DFT results

Calculations on Li₂HfN₂ in P3̄m1 with DFT-PBEsol (remark: without LO-TO splitting) yield a top zone-centre optical mode of 646 1/cm.
With DFT (LDA), we obtain for tetragonal lead titanate in P4mm ((110) in-plane biaxial strain of +4.5%) a cell volume per atom of 12.9 Å³/atom. In experiments on unstrained PbTiO3 (P4mm), the volume is 12.67 Å³/atom (158 K, diffraction).
Calculations on La₂MgScNi₄Ga₄ in C2/m with HSE12s yield a cell volume per atom of 18.4 Å³/atom.
With DFT (LDA), we obtain for silver indium sulfide in P3m1 a computed smallest direct gap of 0.842 eV. Measurements on AgInS2 (chalcopyrite, I-42d) find a band gap of 1.9 eV.
With LAK, we obtain for MgAgZn in P-6m2 a density of electronic states g(E) within roughly 0.2 eV on either side of the Fermi level of 0.278 states/eV per atom and a Fermi velocity averaged over the Fermi surface of 10.81 10⁵ m/s.
With DFT-PBEsol, we obtain for Mg₃Rh₄Al in P4/mmm a cell volume per atom of 14.2 Å³/atom.
With DFT-PBEsol, we obtain for MnRh2Ti in Fm-3m a ΔHf of -0.52 eV per atom.
With DFT-r2SCAN, we obtain for ScMg3 in P63/mmc a density of electronic states g(E) within roughly 0.2 eV on either side of the Fermi level of 0.865 states/eV per atom.
With DFT-HSE06, we obtain for Mg₃Zr in P4/mmm a computed band gap of 0.00 eV.
With PET-MAD-S 1.6+D3(BJ) (machine-learned potential), we obtain for Cd3Hg2S2Te3 in Imm2 a lowest zone-centre optic mode frequency (negative when imaginary) of 20.49 1/cm.
With WC, we obtain for ScAu₄ in I4/m a density of electronic states g(E) within roughly 0.2 eV on either side of the Fermi level of 0.282 states/eV per atom.
Calculations on Be₅Pt in F4̄3m (sheared by +3.38% between the [001] and [110] axes) with DFT-r2SCAN yield a mean nearest-neighbour distance of 2.202 angstrom, a minimum first-shell coordination distance d_min of Be of 2.077 angstrom and a largest Be–ligand distance in the first coordination shell of 2.625 angstrom.